Simulation summary

* SrAgIn [No. 44]: HSE mean atomic volume 28.1 Å³/atom
* Ba3SrZn2P2Sb2 [No. 6]: HSE (remark: without LO-TO splitting) ω_max(Γ) 346 1/cm
* AcAgOSe [No. 129], +1.5% (110) biaxial strain, out-of-plane dimension fixed: HISS calculated smallest direct gap 2.304 eV
* CaInGeH [P3m1]: SevenNet-l3i5 (machine-learned potential) (remark: doubtful: it relaxed to a cell whose proportions differ from the given one's by over 8%) mean atomic volume 21.2 Å³/atom
* SnSi2 [I41/amd], +1.6% biaxial strain in the (110) plane: r²SCAN out-of-plane strain normal to (110) -1.297 %
* Al4NP2As [No. 25], uniaxial ε_[001] = +1%, ε⊥ = 0: HSE calculated band gap Eg 1.50 eV
* Ba2LaBiO6 [No. 12], under uniaxial strain of -1.5% in the [010] direction: PET-OMAD-S+D3(BJ) (machine-learned potential) strain-induced change in total energy 1.380 meV/atom, σ_uniaxial (tensile > 0) -1.771 GPa
* tetra-auricupride (AuCu), under uniaxial strain of +2% in the [110] direction: PET-OMat-S (machine-learned potential) (remark: without LO-TO splitting) ω_max(Γ) 186 1/cm
* ZrNbW2C2 [No. 6]: GGA-PBEsol bulk modulus B 248 GPa
* CrMn2Ni [No. 225], ε_biax = +1.2% in the (001) plane: PET-OMat-S (machine-learned potential) strain-induced change in total energy 1.167 meV/atom, mean biaxial stress (tension positive) 1.434 GPa
* HgCu4 [No. 87]: HSE mean atomic volume 13.8 Å³/atom
* TaNi5 [No. 216], under uniaxial strain of -2.4% in the [111] direction: r²SCAN+rVV10 N(E) within ~0.2 eV of EF 0.690 states/eV per atom
* Ag4TiTe3S [No. 8]: r²SCAN frequency of the lowest Γ-point optical mode (negative values denote imaginary frequencies) 28.39 1/cm
* Hf2Ta3Rh [R-3m]: OFR2 calculated band gap Eg 0.00 eV
* RuSn2 [I4/mcm]: r²SCAN+SOC mean atomic volume 19.6 Å³/atom [lab value: volume 19.37 Å³/atom (diffraction)]
* A15 W, ε_biax = -0.75% in the (001) plane: HSE N(E) within ~0.2 eV of EF 0.263 states/eV per atom, strain-induced change in total energy 4.187 meV/atom, mean biaxial stress (tension positive) -5.650 GPa
* Mg4Rh3Ir [R-3m]: r²SCAN phonon-limited basal-plane resistivity at 300 K 5.064 μΩ·cm, c-axis ρe-ph at 300 K 5.328 μΩ·cm, electron-phonon coupling strength λ 0.207, electron mean free path (EMFP) at 300 K 16.22 nm
* Ca3AuN [Pm-3m]: MACE-MPA-0 (machine-learned potential) (remark: without LO-TO splitting) ω_max(Γ) 282 1/cm
* Cs2CdGeCl6 [Fm-3m]: optB88-vdW (remark: doubtful: it includes the strain energy of another functional's geometry) heat of formation -1.67 eV per atom
* PoO2 [No. 225]: r²SCAN mean atomic volume 13.5 Å³/atom [lab value: volume 15.33 Å³/atom (diffraction)]
* Sr2AlAsO6 [No. 225], under uniaxial strain of -1% in the [111] direction: PET-OMat-S (machine-learned potential) strain-induced change in total energy 1.228 meV/atom, σ_uniaxial (tensile > 0) -3.553 GPa
* Li2Ca2Br3Cl3 [No. 1]: GGA-PBEsol calculated band gap Eg 4.88 eV
* WN [No. 186]: GGA-PBEsol ρ(300 K) 48.5 μΩ·cm
* Ca4SeTe3 [No. 65]: WC orientationally averaged effective hole mass (harmonic average) 0.335 m0